BaNiSe₂ [R-3m, no. 166], +2% (0001) biaxial strain by SevenNet-l3i5 (machine-learned potential) -> volume per atom 24.9 Å3/atom
L12 AgAu₃ [Pm-3m, no. 221], +0.5% (001) biaxial strain by SevenNet-l3i5 (machine-learned potential) -> volume per atom 18.1 Å3/atom
SnGeSiN₄ [Pm, no. 6], +4.5% (100) biaxial strain by PET-OMAD-S (machine-learned potential) -> volume per atom 13.6 Å3/atom
R8 Ge, +1.6% (0001) biaxial strain by PBE -> volume per atom 22.1 Å3/atom; vs measured: unstrained Ge (Fd-3m): volume 22.63 Å³/atom (298 K, diffraction)
Ba2BiTaO6 [P4/mmm] by TPSS -> volume per atom 16.0 Å3/atom
Ba₄ScSbTa₂O₁₂ [P4/mmm, no. 123], +1% uniaxial strain parallel to [110] by SevenNet-0 (machine-learned potential) -> volume per atom 15.1 Å3/atom
HfNb₂N₃ [P2/m, no. 10], under an applied pressure of 15 GPa by WC -> volume per atom 10.5 Å3/atom
Ta₃Fe₃C [Fd-3m, no. 227] by PBE -> volume per atom 13.2 Å3/atom